Simulation summary

α-NiS [P63/mmc] (-2.4% isotropic strain within the (0001) plane) was studied in r²SCAN, where its V/N equals 12.8 Å³/atom. Measurements on unstrained NiS (P63/mmc) find a volume of 13.71 Å³/atom (300 K, diffraction).
Within LDA, cubic NaS [F-43m] (remark: doubtful: it includes the strain energy of another functional's geometry) is found to have a total-energy difference E − E_P-62m of 840.2 meV atom⁻¹.
HfTa2MoC4 [R3m] (-3% uniaxial strain along [1-100]) was studied in r²SCAN, where its DOS within ~0.2 eV of EF equals 0.297 states/eV per atom, its energy difference ΔE with respect to the unstrained lattice equals 16.62 meV atom⁻¹ and its tension-positive uniaxial stress equals -15.90 GPa.
hexagonal ordered Pd2Si0.5Ge0.5 [P-6m2] was studied in PBE, where its DOS within ~0.2 eV of EF equals 0.480 states/eV per atom.
Within LDA, tetragonal Pb2TiSnO6 [I4mm] (biaxially strained by +1.6% in the (001) plane, cell otherwise fixed) is found to have a calculated band-gap energy of 2.20 eV.
Within PBE, rhombohedral CdGePSb [R3m] (using the CdGePAs cell parameters) is found to have a mean Fermi velocity ⟨vF⟩ of 3.833 10⁵ m/s.
CuInPI [I212121] (+3% shear strain between [010] and [001]) was studied in PBE (remark: doubtful: the gap is so narrow that the bands may be inverted), where its electron effective mass equals 0.06 mₑ.
Within GFN1-xTB (tight binding), hexagonal NbWS4 [P-6m2] (-1% isotropic strain within the (0001) plane) is found to have a DOS within ~0.2 eV of EF of 0.715 states/eV per atom, an energy difference ΔE with respect to the unstrained lattice of 1.806 meV atom⁻¹ and a mean in-plane stress σ∥ (positive = tensile) of -1.970 GPa.